Simulation summary

- Li$_{2}$PtSn intermetallic (space group No. 216): DFT-r2SCAN V/N 15.7 Å³/atom
- BaNi2Ga2 (space group C2/m): DFT-r2SCAN V/N 21.1 Å³/atom
- magnesium zinc thallium fluoride (MgZnTl$_{2}$F$_{6}$) (space group No. 225): vdW-DF3-opt1 V/N 13.7 Å³/atom
- zinc lead oxide (Zn$_{2}$PbO$_{4}$) (space group No. 65): optB88-vdW V/N 13.2 Å³/atom
- rubidium potassium indium bromide (Rb$_{2}$KInBr$_{4}$) (space group No. 10), uniaxially strained by +2% along [001]: DFT-PBEsol V/N 37.6 Å³/atom
- barium palladium telluride (BaPdTe) (space group No. 216): DFT-r2SCAN V/N 30.4 Å³/atom
- barium copper sulfide (Ba$_{2}$CuS$_{3}$) (space group No. 71): DFT-HSE06 V/N 26.9 Å³/atom
- Sn5PbO8 (space group P-1): r²SCAN+rVV10 V/N 16.7 Å³/atom
- barium platinum telluride (BaPtTe) (space group No. 109): DFT-r2SCAN V/N 29.2 Å³/atom
- Al$_{3}$As$_{2}$In$_{4}$Sb$_{5}$ (space group No. 160), uniaxially strained by +1% along [0001]: MACE-MPA-0 (machine-learned potential) V/N 31.6 Å³/atom
- Ba2SrCaC4O12 (space group Pm): MACE-MPA-0+D3(BJ) (machine-learned potential) V/N 14.2 Å³/atom
- Li$_{2}$Mg$_{2}$PSb (space group No. 99): DFT (LDA) V/N 20.3 Å³/atom
- GeTa$_3$C$_3$Sn (space group Amm2): PET-MAD-S 1.6 (machine-learned potential) V/N 17.0 Å³/atom
- radium cadmium antimonide (RaCd$_{2}$Sb$_{2}$) (space group No. 164), 6 GPa: LDA+SOC V/N 28.5 Å³/atom
- magnesium mercury zinc telluride (Mg$_{2}$Hg$_{2}$ZnTe$_{5}$) (space group No. 160): DFT-r2SCAN V/N 33.4 Å³/atom
- V2Ru2CoPt3 (space group Fmmm): DFT-PBEsol V/N 13.3 Å³/atom
- MgPbF6 (space group Fm-3m): MS0 V/N 16.5 Å³/atom [expt.: MgPbF6 (R-3): volume 13.88 Å³/atom (diffraction)]
- AlKSeTe (space group No. 24), uniaxially strained by +3.6% along [010]: MACE-MPA-0 (machine-learned potential) V/N 33.5 Å³/atom
- zinc-blende MgTe, uniaxially strained by +2.4% along [110]: MACE-MPA-0 (machine-learned potential) V/N 34.4 Å³/atom [expt.: unstrained MgTe (P63mc): volume 33.00 Å³/atom (diffraction)]
- As$_{2}$GeZn (space group No. 33): HISS V/N 22.3 Å³/atom [expt.: As2GeZn (I-42d): volume 22.40 Å³/atom (diffraction)]
- CSiSn$_{2}$ (space group No. 156), uniaxially strained by +1% along [0001]: mBEEF V/N 21.6 Å³/atom
- rubidium fluoride (RbF$_{2}$) (space group No. 139), uniaxially strained by +1% along [100]: SevenNet-l3i5 (machine-learned potential) V/N 20.1 Å³/atom
- Hg$_{4}$PbS$_{3}$Se$_{2}$ (space group No. 12): PET-OMat-S (machine-learned potential) V/N 23.9 Å³/atom
- copper magnesium aluminum sulfide (CuMg$_{2}$AlS$_{4}$) (space group No. 82): DFT-r2SCAN V/N 20.4 Å³/atom